Task: estimate the HSE06@PBE result for a neutral As_Al center (site 2 of 2) in Al₂AsPO₈ (space group P222, no. 16) (24-atom simulation cell).
Answer: calculated widest gap near the Fermi level 3.838 eV and calculated gap between filled and empty levels 3.838 eV

Q: What does LDA give for a P_Se center (next to 3 Ga) in GaInSe₂ (space group P6₃mc, no. 186) (-1.5% equibiaxial strain parallel to (0001), P doping level 6.25%)?
A: The calculated widest gap near the Fermi level is 0.329 eV and the calculated gap between filled and empty levels is 0.000 eV.

Task: estimate the HSE06@PBE result for a neutral Si vacancy in Mg2SiO4 (space group Fd-3m) (28-atom cell).
Answer: calculated widest gap near the Fermi level 5.063 eV and calculated gap between filled and empty levels 5.063 eV
When undoped Mg2SiO4 (forsterite, Pnma) is measured, the band gap is 8.7 eV (300 K, normal-incidence specular reflectance).

Task: estimate the PBE0+D3(BJ)-ATM result for LiBaP (space group P-62m).
Answer: calculated widest gap near the Fermi level 2.136 eV and calculated gap between filled and empty levels 2.136 eV

Q: What does PBE+D3(BJ) give for Ge substituting for In in corundum-type In2O3 (space group R-3c) (1 in 12)?
A: The calculated widest gap near the Fermi level is 0.800 eV and the calculated gap between filled and empty levels is 0.000 eV.
As measured, undoped In2O3 (corundum (α), R-3c) has an optical gap of 3.7 eV.

Task: estimate the PBE+D3 result for Si substituting for As in zinc-blende AlAs (space group F-43m) (1 in 16).
Answer: calculated widest gap near the Fermi level 1.437 eV and calculated gap between filled and empty levels 0.000 eV
In the lab, undoped AlAs (F-43m) shows a band gap of 2.2 eV (0 K).

Task: estimate the HSE03 result for AlGa₅N₆ (space group P3m1, no. 156).
Answer: calculated widest gap near the Fermi level 3.246 eV and calculated gap between filled and empty levels 3.246 eV

Task: estimate the HSE06@PBE result for WMoSe₄ (space group P3̄m1, no. 164).
Answer: calculated widest gap near the Fermi level 1.364 eV and calculated gap between filled and empty levels 1.364 eV
As measured, Mo0.5W0.5Se2 (monolayer, P63/mmc) has an optical gap of 1.57 eV (monolayer, 300 K, photoluminescence).

Q: What does HSE06 give for Li₆SbBi (space group R3̄m, no. 166) (-0.5% in-plane biaxial strain, (0001)-oriented (pseudocubic {111}))?
A: The calculated widest gap near the Fermi level is 0.994 eV and the calculated gap between filled and empty levels is 0.994 eV.

Task: estimate the r²SCAN0 result for MgCo₂S₄ (magnesium cobalt sulfide) (space group Fd3̄m, no. 227).
Answer: calculated widest gap near the Fermi level 2.827 eV and calculated gap between filled and empty levels 2.827 eV

Task: estimate the r2SCAN result for Sb substituting for Bi in Bi2Ti4O11 (space group C2/m) (1 in 4).
Answer: calculated widest gap near the Fermi level 2.533 eV and calculated gap between filled and empty levels 2.533 eV
Experimentally, undoped Bi2Ti4O11 (monoclinic, C2/c) has an optical gap of 3.24 eV (powder, UV-Vis diffuse reflectance).

Task: estimate the HSE06 result for a sheet of Ti2N2ClBr.
Answer: calculated widest gap near the Fermi level 1.608 eV and calculated gap between filled and empty levels 1.608 eV

Task: estimate the HSE06@PBE result for Si₇Ge (space group P4̄3m, no. 215).
Answer: calculated widest gap near the Fermi level 0.960 eV and calculated gap between filled and empty levels 0.960 eV

Task: estimate the HSE06 result for a neutral Vac_Mg center in MgO (magnesia) (space group Fm3̄m, no. 225) (54-atom simulation cell).
Answer: calculated widest gap near the Fermi level 6.000 eV, calculated gap between filled and empty levels 0.000 eV, net spin moment of the cell 2 μB and largest spin moment on one atom 0.239 μB
Experiment gives undoped MgO (rock salt, Fm-3m) a band gap of 7.83 eV.

Task: estimate the HSE06 result for a Pd_Ti center in HfTiO₄ (hafnium titanate) (space group I4̄m2, no. 119) (1 out of 5).
Answer: calculated widest gap near the Fermi level 3.020 eV and calculated gap between filled and empty levels 3.020 eV
As measured, HfTiO4 (orthorhombic, Pbcn) has an optical gap of 3.42 eV (nanostructure, nanocrystalline sputtered film, allowed indirect transition, optical transmission).

Task: estimate the HSE06 result for a Si_Sb center (next to 6 Se) in a sheet of Sb₂Se₂Te (in-plane strain εxx = εyy = -1.6%, 12.5% Si).
Answer: calculated widest gap near the Fermi level 0.316 eV, calculated gap between filled and empty levels 0.230 eV, net spin moment of the cell 0.999 μB and largest spin moment on one atom 0.169 μB

Q: What does PBE give for Li₃PO₄ (trilithium phosphate) (space group P4̄3n, no. 218)?
A: The calculated widest gap near the Fermi level is 5.640 eV and the calculated gap between filled and empty levels is 5.640 eV.
In experiments on Li3PO4 (Pnma), the optical gap is 8.16 eV (single crystal, 293 K, optical absorption edge at K = 100 cm-1).

Q: What does HSE06 give for MoWSe₂Te₂ (space group P3m1, no. 156)?
A: The calculated widest gap near the Fermi level is 1.149 eV and the calculated gap between filled and empty levels is 1.149 eV.

Q: What does PBE give for a neutral Vac_Te center in CdHgCs₄Te₂ (space group R3̄m, no. 166) (32-atom supercell under -2% (0001) biaxial strain ({111} of the parent cubic lattice))?
A: The calculated widest gap near the Fermi level is 1.288 eV and the calculated gap between filled and empty levels is 0.176 eV.

Q: What does WC give for O substituting for N (site 3 of 6) in Ga2AlN3 (space group P3m1) (1 in 18)?
A: The calculated widest gap near the Fermi level is 1.725 eV and the calculated gap between filled and empty levels is 0.000 eV.
Experiment gives Ga2AlN3 (alloy, P63mc) a band gap of 4.09 eV (film, photoluminescence peak).

Q: What does PBE give for defect chalcopyrite zinc gallium telluride?
A: The calculated widest gap near the Fermi level is 1.041 eV and the calculated gap between filled and empty levels is 1.041 eV.
As measured, it has a band gap of 1.35 eV (defect chalcopyrite, 298 K, structure uncertain).

Task: estimate the rev-vdW-DF2 result for a neutral Hᵢ center in wurtzite aluminium phosphide (36-atom simulation cell).
Answer: calculated widest gap near the Fermi level 1.483 eV and calculated gap between filled and empty levels 0.000 eV
Measurements on undoped AlP (phase not stated) find a band gap of 2.45 eV (approximate).

Task: estimate the HSE06@PBE result for a neutral Vac_O center (next to 2 Cd and 4 Mg) in Cd₃Mg₂O₅ (space group C2/m, no. 12) (30-atom simulation cell).
Answer: calculated widest gap near the Fermi level 1.730 eV and calculated gap between filled and empty levels 1.730 eV

Task: estimate the PBEsol result for SnMg₂GeO₆ (space group R3, no. 146).
Answer: calculated widest gap near the Fermi level 3.182 eV and calculated gap between filled and empty levels 3.182 eV

Task: estimate the HSE06@PBE result for Na₃K₃B₂S₆ (space group P1̄, no. 2).
Answer: calculated widest gap near the Fermi level 3.764 eV and calculated gap between filled and empty levels 3.764 eV

Task: estimate the HSE06@PBE result for CsCNS (space group Pnma).
Answer: calculated widest gap near the Fermi level 5.528 eV and calculated gap between filled and empty levels 5.528 eV

Task: estimate the revPBE result for a Sb_Pb center (site 2 of 2) in CdPb₃S₄ (space group Pmmm, no. 47) (16.7% Sb doping).
Answer: calculated widest gap near the Fermi level 0.216 eV and calculated gap between filled and empty levels 0.000 eV

Q: What does LDA give for a neutral Zn_In center (4-fold site) in 3R-ZIS (28-atom simulation cell)?
A: The calculated widest gap near the Fermi level is 1.046 eV and the calculated gap between filled and empty levels is 0.000 eV.
Experimentally, undoped ZnIn2S4 (R3m) has a band gap of 2.86 eV (single crystal, optical absorption at room temperature).

Q: What does LAK give for a neutral Cu interstitial in Ge2Si3 (space group P-1) (30-atom cell)?
A: The calculated widest gap near the Fermi level is 0.784 eV and the calculated gap between filled and empty levels is 0.000 eV.

Task: estimate the HSE06 result for an In_Ge center (4-fold site) in gamma-germanium(IV) nitride (space group Fd3̄m, no. 227) (1 out of 12).
Answer: calculated widest gap near the Fermi level 2.206 eV, calculated gap between filled and empty levels 0.000 eV, net spin moment of the cell 1 μB and largest spin moment on one atom 0.171 μB

Q: What does PBEsol give for an As_Te center (next to 4 Zn) in Zn₂MgTe₃ (space group P3m1, no. 156) (1 out of 12)?
A: The calculated widest gap near the Fermi level is 1.252 eV and the calculated gap between filled and empty levels is 0.000 eV.

Task: estimate the r²SCAN+D4 result for a neutral Liᵢ center in BiSb₃S₃Te₃ (space group P1, no. 1) (30-atom simulation cell).
Answer: calculated widest gap near the Fermi level 0.448 eV and calculated gap between filled and empty levels 0.000 eV